{"compound": "hexagonal Sr₄Ni₃Au₆Hg₁₃", "space_group": "#187", "method": "GGA-PBE", "a [Å]": 12.93, "c-axis lattice parameter [Å]": 4.336}
{"compound": "monoclinic LiMnOF₃", "space_group": "#4", "method": "PBE+U", "a [Å]": 5.203, "b-axis length [Å]": 4.918, "c-axis lattice parameter [Å]": 5.923, "conventional-cell β [degrees]": 115.0}
{"compound": "tetragonal Li₅Cl₄Br", "space_group": "#139", "system": "under 4 GPa pressure", "method": "GGA-PBEsol", "a [Å]": 3.525, "c-axis lattice parameter [Å]": 24.85, "D_calc [g cm⁻³]": 2.759, "⟨dNN⟩ [Å]": 2.435, "shortest Li nearest-neighbour distance [Å]": 2.407, "longest center-to-vertex distance in the Li coordination polyhedron [Å]": 2.595}
{"compound": "orthorhombic Ge₃SnZr₂O₉", "space_group": "#65", "system": "under 12 GPa pressure", "method": "r²SCAN", "a [Å]": 5.766, "b-axis length [Å]": 17.00, "c-axis lattice parameter [Å]": 3.896, "D_calc [g cm⁻³]": 5.765, "⟨dNN⟩ [Å]": 2.044}
{"compound": "monoclinic Ta₇Mn₆Si₈", "space_group": "#10", "method": "GGA-PBE", "a [Å]": 9.966, "b-axis length [Å]": 3.464, "c-axis lattice parameter [Å]": 9.972, "conventional-cell β [degrees]": 119.9}
{"compound": "tetragonal LuIn₂Ga", "space_group": "#123", "method": "GGA-PBEsol", "a [Å]": 4.369, "c-axis lattice parameter [Å]": 4.487, "D_calc [g cm⁻³]": 9.194, "⟨dNN⟩ [Å]": 3.090, "shortest In nearest-neighbour distance [Å]": 3.090, "longest center-to-vertex distance in the In coordination polyhedron [Å]": 3.132}
{"compound": "tetragonal CaPd₂P₂", "space_group": "#139", "method": "GGA-PBEsol", "a [Å]": 4.116, "c-axis lattice parameter [Å]": 9.618, "D_calc [g cm⁻³]": 6.418, "⟨dNN⟩ [Å]": 2.468, "shortest P nearest-neighbour distance [Å]": 2.173, "longest center-to-vertex distance in the P coordination polyhedron [Å]": 2.444, "experiment": "a = 4.138 Å (powder X-ray diffraction)"}
{"compound": "cubic Si₅Ge₃", "space_group": "#215", "method": "GGA-PBEsol", "a [Å]": 5.527, "D_calc [g cm⁻³]": 3.525, "⟨dNN⟩ [Å]": 2.380}
{"compound": "tetragonal CPb₃", "space_group": "#115", "system": "+1% (001) biaxial strain", "method": "GGA-PBEsol", "a [Å]": 3.598, "c-axis lattice parameter [Å]": 8.409, "D_calc [g cm⁻³]": 9.664, "⟨dNN⟩ [Å]": 2.541, "shortest C nearest-neighbour distance [Å]": 2.275, "longest center-to-vertex distance in the C coordination polyhedron [Å]": 2.275}
{"compound": "Zr2Cr3Fe", "space_group": "Amm2", "method": "GGA-PBE", "a [Å]": 8.089, "b-axis length [Å]": 5.077, "c-axis lattice parameter [Å]": 8.676}
{"compound": "WMoS4", "system": "sheet, +1% uniaxial strain in its plane, at right angles to a shortest lattice vector", "method": "GGA-PBEsol", "a [Å]": 3.141, "b-axis length [Å]": 5.708, "⟨dNN⟩ [Å]": 2.402, "z_max − z_min of the atomic positions [Å]": 3.458, "shortest Mo nearest-neighbour distance [Å]": 2.374, "longest center-to-vertex distance in the Mo coordination polyhedron [Å]": 2.757}
{"compound": "monoclinic Ti₆TaVC₄", "space_group": "#8", "system": "under 3 GPa pressure", "method": "GGA-PBE", "a [Å]": 10.43, "b-axis length [Å]": 6.005, "c-axis lattice parameter [Å]": 6.017, "D_calc [g cm⁻³]": 6.101, "⟨dNN⟩ [Å]": 2.071, "shortest Ti nearest-neighbour distance [Å]": 2.077}
{"compound": "monoclinic NaBiO₂", "space_group": "#15", "system": "uniaxially strained by +1.5% along [001]", "method": "GGA-PBE", "a [Å]": 7.357, "b-axis length [Å]": 7.265, "c-axis lattice parameter [Å]": 6.072, "D_calc [g cm⁻³]": 6.782, "⟨dNN⟩ [Å]": 2.228, "shortest Bi nearest-neighbour distance [Å]": 2.142, "experiment": "NaBiO2 (C2/c): a = 7.392, b = 7.255, c = 5.882 Å (diffraction, on the paper's own axes)"}
{"compound": "hexagonal RbCa₄AsO₃", "space_group": "#187", "system": "uniaxially strained by -0.8% along [0001]", "method": "GGA-PBE", "a [Å]": 7.435, "c-axis lattice parameter [Å]": 4.678, "D_calc [g cm⁻³]": 2.734, "⟨dNN⟩ [Å]": 2.398, "shortest O nearest-neighbour distance [Å]": 2.194, "longest center-to-vertex distance in the O coordination polyhedron [Å]": 2.243}
{"compound": "MgZnO2", "space_group": "P3m1", "method": "r²SCAN", "a [Å]": 3.261, "c-axis lattice parameter [Å]": 5.128, "D_calc [g cm⁻³]": 4.278, "⟨dNN⟩ [Å]": 1.971}
{"compound": "monoclinic TaPt₃Se₈", "space_group": "#10", "system": "+2.4% (100) biaxial strain", "method": "PBE+D3(BJ)", "a [Å]": 5.217, "b-axis length [Å]": 3.780, "c-axis lattice parameter [Å]": 12.97, "D_calc [g cm⁻³]": 9.077, "⟨dNN⟩ [Å]": 2.547, "shortest Se nearest-neighbour distance [Å]": 2.525}
{"compound": "rhombohedral AsFeO₃", "space_group": "#160", "method": "GGA-PBE", "a [Å]": 5.600, "c-axis lattice parameter [Å]": 7.403, "D_calc [g cm⁻³]": 4.429, "⟨dNN⟩ [Å]": 1.867, "shortest O nearest-neighbour distance [Å]": 1.850, "longest center-to-vertex distance in the O coordination polyhedron [Å]": 1.936}
{"compound": "Li5Fe2V5O12", "space_group": "C2", "method": "PBE+U", "a [Å]": 5.240, "b-axis length [Å]": 8.898, "c-axis lattice parameter [Å]": 9.946, "conventional-cell β [degrees]": 99.40}
{"compound": "trigonal ZnS", "space_group": "#156", "method": "GGA-PBE", "a [Å]": 3.849, "c-axis lattice parameter [Å]": 25.17, "D_calc [g cm⁻³]": 4.007, "⟨dNN⟩ [Å]": 2.358, "smallest separation between any zinc atom and another atom [Å]": 2.357, "experiment": "ZnS (phase not stated): density = 4100 kg/m³ (Ag-activated scintillator)"}
{"compound": "tetragonal Ca₂TaSnO₆", "space_group": "#123", "system": "under 2.5 GPa pressure", "method": "LDA", "a [Å]": 5.613, "c-axis lattice parameter [Å]": 3.957, "D_calc [g cm⁻³]": 6.337, "⟨dNN⟩ [Å]": 2.143, "shortest Ta nearest-neighbour distance [Å]": 1.977, "longest center-to-vertex distance in the Ta coordination polyhedron [Å]": 1.979}
{"compound": "trigonal MgZn₃O₄", "space_group": "#156", "system": "uniaxially strained by +0.8% along [1-100]", "method": "LDA", "a [Å]": 3.230, "c-axis lattice parameter [Å]": 10.22, "D_calc [g cm⁻³]": 5.145, "⟨dNN⟩ [Å]": 1.952, "shortest O nearest-neighbour distance [Å]": 1.942, "longest center-to-vertex distance in the O coordination polyhedron [Å]": 1.964}
{"compound": "trigonal ZrSnS₃Se", "space_group": "#156", "system": "uniaxially strained by -1.5% along [1-100]", "method": "PBE+D3(BJ)", "a [Å]": 3.641, "c-axis lattice parameter [Å]": 11.67, "D_calc [g cm⁻³]": 4.728, "⟨dNN⟩ [Å]": 2.576, "shortest S nearest-neighbour distance [Å]": 2.541, "longest center-to-vertex distance in the S coordination polyhedron [Å]": 2.587}
{"compound": "HfPdTi", "space_group": "Pnma", "system": "at 10 GPa", "method": "GGA-PBE", "a [Å]": 6.210, "b-axis length [Å]": 4.359, "c-axis lattice parameter [Å]": 7.707, "D_calc [g cm⁻³]": 10.60, "⟨dNN⟩ [Å]": 2.577}
{"compound": "KLaTa2O6", "space_group": "P4/mmm", "method": "GGA-PBEsol", "a [Å]": 4.023, "c-axis lattice parameter [Å]": 7.991, "D_calc [g cm⁻³]": 8.164, "⟨dNN⟩ [Å]": 2.162}